Simulation summary

- MgPb$_{3}$S$_{2}$Se$_{2}$ (10$\bar{1}$0) surface (space group R$\bar{3}$m), 3.6 Å slab: r²SCAN+rVV10 computed minimum vertical band gap 0.544 eV
- Mn$_{3}$N$_{2}$ (0001) surface (space group R$\bar{3}$c), 6.8 Å slab: MS-B86bl work function Φ 4.81 eV
- NbS$_{2}$ (space group P$\bar{6}$m2): r²SCAN+D3(BJ) average DOS within approximately ±0.4 eV of the Fermi level 0.702 states/eV per atom
- MgSnN$_{2}$ (space group I$\bar{4}$2d): TPSS computed minimum vertical band gap 1.111 eV; vs experimental value: MgSnN2 (alloy, Fm-3m): band gap = 2.3 eV
- BaIr$_{2}$PdGa$_{4}$ (space group R$\bar{3}$m), neutral vacant gallium site (13-fold site), pure-element reservoirs, 32-atom supercell: PET-OMAD-S (machine-learned potential) formation energy 1.94 eV
- CaLa$_{13}$Zr$_{2}$ (space group Amm2), dopants close together: r2SCAN (remark: doubtful) pair interaction energy (negative = attractive) -0.097 eV
- ordered LiAl$_{0.5}$Ga$_{0.5}$Se$_{2}$ (space group Pc): PET-OMat-S (machine-learned potential) Voigt–Reuss–Hill shear modulus 18.68 GPa, Hill-averaged Young's modulus 47.83 GPa, highest zone-center phonon frequency of the computed cell 369.0 cm^-1, Poisson's ratio ν$_{H}$ in the Hill approximation 0.280, polycrystalline P-wave velocity 4.062 km/s, transverse elastic wave velocity in the polycrystal 2.244 km/s
- monoclinic IrHfSr2O6 (space group C2/m, no. 12): PBEsol average DOS within approximately ±0.4 eV of the Fermi level 0.422 states/eV per atom, spin polarization P close to the Fermi level -22.46 %, maximum spin magnetic moment on a single atom 0.403 μB
- Cd$_{5}$Zn$_{2}$Se$_{3}$Te$_{4}$ (space group P1), aluminum substitutional on cadmium (site 5 of 5), on 1 of 10 sublattice sites: r2SCAN substitution energy 0.83 eV
- ZrNi5Al4 (space group P4/mmm): r2SCAN V/N 12.6 A^3/atom
- Zn$_{2}$GeTe$_{4}$ (101) surface (space group I$\bar{4}$2m), 21.3 Å slab: r²SCAN+SOC (remark: doubtful: it includes the strain energy of another functional's geometry) E$_{surf}$ 0.26 J m-2
- CsNa$_{2}$F$_{3}$ (space group Immm): SevenNet-l3i5 (machine-learned potential) formation energy from the elements -2.71 eV/atom
- Al3B5N5P3 (space group P1): sX-LDA computed largest energy gap near the Fermi level 1.207 eV, computed ε(lowest unoccupied) − ε(highest occupied) 1.207 eV
- Mg$_{2}$Pd$_{4}$AuBi (11$\bar{2}$0) surface (space group R$\bar{3}$m), 6.8 Å slab: HSE12s (remark: doubtful: it includes the strain energy of another functional's geometry) E$_{surf}$ 0.93 J m-2
- Ca$_{2}$ScAg$_{3}$ (space group P4/mmm), indium substitutional on silver (14-fold site), on 1 of 12 sublattice sites: LDA average DOS within approximately ±0.4 eV of the Fermi level 0.756 states/eV per atom
- YbVO$_{4}$ (space group I4$_{1}$/amd): HISS (remark: doubtful: the run may have ended in a false, metastable or unconverged electronic or spin state) average DOS within approximately ±0.4 eV of the Fermi level 0.463 states/eV per atom, spin polarization P close to the Fermi level -100 %